Simulation summary

CsCl-type CsAu (-1% uniaxial strain along [110]) was studied in PBE, where its static k value equals 10.2. Sc₃Si₂N₃O₄ (#119) (at 7.5 GPa) was studied in MACE-MPA-0 (machine-learned potential), where its atomic volume equals 9.5 Å³ per atom. Within RPBE+D3, Al₂TeSe (#160) is found to have a m_h* (harmonic average over directions) of 0.395 m_0. Within LDA, a 2D form of PbSnO₂ (+1% uniaxial strain in its plane, at right angles to a shortest lattice vector) is found to have a CBM effective mass of 1.12 m_0. Experiment gives K2PtBr6 (Fm-3m) a formation enthalpy of -1040 kJ/mol (single crystal, 298 K). antifluorite K₂PtBr₆ was studied in PBE, where its formation enthalpy equals -1.09 eV atom⁻¹. Ruddlesden-Popper Ba2ZrO4 (I4/mmm) was studied in PBE, where its formation enthalpy equals -3.09 eV atom⁻¹. Experimentally, unstrained ZrB2 (P6/mmm) has a volume of 10.18 Å³/atom (diffraction). Within r2SCAN, AlB2-type ZrB₂ (+3.6% uniaxial strain along [11-20]) is found to have an atomic volume of 10.5 Å³ per atom. YBiTe₂ (#156) (+3.6% shear strain between [1-100] and [0001]) was studied in PBE+D3(BJ), where its elastic strain energy equals 2.979 meV/atom and its shearing stress (τ) equals 0.801 GPa.